DFT results

When HfTiTa2Si8 [P2] is calculated with rev-vdW-DF2, the V/N is 15.0 Å3/atom.
When tetragonal Mn3Pd4In [I4/mmm] (at 2 GPa) is calculated with PET-OMat-S (machine-learned potential) (remark: not the ground state), the V/N is 15.5 Å3/atom.
We ran MEAM (force field) on trigonal Fe7Ni2 [P-3m1] (+3.6% biaxial strain in the (0001) plane) and found that its V/N is 12.3 Å3/atom.
When triclinic Si2SO3 [P1] (P1 order with 42% unlike pairs) is calculated with SevenNet-l3i5 (machine-learned potential), the V/N is 17.2 Å3/atom.
We ran r2SCAN+D3(BJ) on α-PbO2-type silica and found that its V/N is 7.6 Å3/atom. Measurements on SiO2 (P3221) find a volume of 12.56 Å³/atom (298 K, diffraction).
When brookite titanium dioxide is calculated with DFT (PBEsol), the V/N is 10.7 Å3/atom. Measurements on TiO2 (Pbca) find a volume of 10.72 Å³/atom (diffraction).
When trigonal TaMoCN [P3m1] (+0.5% biaxial strain in the (0001) plane) is calculated with DFT (PBEsol), the V/N is 10.6 Å3/atom.
We ran PET-MAD-S 1.6 (machine-learned potential) on orthorhombic Na2TlInBr4 [Imma] and found that its V/N is 31.4 Å3/atom.
We ran DFT (PBEsol) on SnMg2F6 [P-62m] (-0.5% uniaxial strain along [0001]) and found that its V/N is 13.5 Å3/atom.
We ran DFT (PBEsol) on tetragonal yttrium tantalate [P-4m2] (at 7.5 GPa) and found that its V/N is 10.8 Å3/atom. Experimentally, YTaO4 (P2/c) at ambient pressure has a volume of 12.21 Å³/atom (diffraction).
When WO3 [Pm-3m] (at 20 GPa) is calculated with PET-OMat-S (machine-learned potential), the V/N is 13.3 Å3/atom. As measured, WO3 (P21/c) at ambient pressure has a volume of 13.22 Å³/atom (diffraction).
When cubic ZnTiCl6 [Fm-3m] is calculated with DFT (PBEsol), the V/N is 26.8 Å3/atom.
When tetragonal CdPb4SSe4 [I4/m] is calculated with PET-MAD-S 1.6 (machine-learned potential), the V/N is 27.7 Å3/atom.
We ran DFT (PBEsol) on hexagonal Cu3Bi [P63/mmc] and found that its V/N is 15.6 Å3/atom.
We ran DFT (r2SCAN) on hexagonal CeNiGe [P63/mmc] and found that its V/N is 19.1 Å3/atom. In the lab, CeNiGe (Pnma) shows a volume of 18.83 Å³/atom (diffraction).
When monoclinic ordered Cd0.6Zn0.4Te [Cm] (+1.6% biaxial strain in the (100) plane) is calculated with DFT (PBEsol), the V/N is 31.8 Å3/atom.
When Pd7Ge2Si2 [P3m1] is calculated with DFT (r2SCAN), the V/N is 16.0 Å3/atom.
When hexagonal molybdenum disulfide [P-6m2] is calculated with PET-OMat-S+D3(BJ) (machine-learned potential), the V/N is 17.9 Å3/atom. In the lab, MoS2 (R3m) shows a volume of 17.73 Å³/atom (diffraction).
We ran CHGNet 0.3.0 (machine-learned potential) on hexagonal UFe3B2 [P6/mmm] (+3% biaxial strain in the (0001) plane) and found that its V/N is 10.9 Å3/atom. When unstrained UFe3B2 (P6/mmm) is measured, the volume is 11.04 Å³/atom (diffraction).
When RbTe [Pbam] is calculated with DFT (LDA), the V/N is 35.9 Å3/atom.
We ran r2SCAN+rVV10 on C22H14N2 [P21/c] (at 2 GPa) and found that its V/N is 8.2 Å3/atom. In experiments on C22H14N2 (P21/c) at ambient pressure, the volume is 9.59 Å³/atom (293 K, diffraction).
When trigonal Ir2Ni [P-3m1] (-0.75% biaxial strain in the (11-20) plane) is calculated with MACE-MPA-0 (machine-learned potential), the V/N is 13.4 Å3/atom.
We ran SevenNet-0 (machine-learned potential) on triclinic Al3AuO6 [P-1] (at 2 GPa) and found that its V/N is 10.3 Å3/atom.
When tetragonal Cs2InF5 [P4/mmm] is calculated with hybrid DFT (HSE06), the V/N is 24.4 Å3/atom.
We ran PET-MAD-S 1.6 (machine-learned potential) on Mn5Si3 [P63/mcm] (-0.5% biaxial strain in the (0001) plane) and found that its V/N is 10.8 Å3/atom. When unstrained Mn5Si3 (P63/mcm) is measured, the volume is 12.44 Å³/atom (diffraction).
We ran DFT (PBEsol) on monoclinic Ga2Al4P5As [Cm] and found that its V/N is 20.7 Å3/atom.
We ran DFT (PBEsol) on cubic NbAg3 [Pm-3m] and found that its V/N is 17.3 Å3/atom.
When tetragonal CSi3 [P-4m2] is calculated with SCAN+rVV10, the V/N is 14.6 Å3/atom.
When CsKUBr6 [F-43m] is calculated with PET-OMat-S (machine-learned potential), the V/N is 39.9 Å3/atom.
When L10 FeNi [P4/mmm] (-1.2% uniaxial strain along [001]) is calculated with r2SCAN-L, the V/N is 11.1 Å3/atom. When unstrained FeNi (P4/mmm) is measured, the volume is 11.49 Å³/atom (diffraction).
We ran DFT (LDA) on cubic Sr2HfMoO6 [Fm-3m] and found that its V/N is 12.7 Å3/atom.
When Ti5Al2C3 MAX phase (-2% biaxial strain in the (11-20) plane) is calculated with DFT (r2SCAN), the V/N is 12.7 Å3/atom.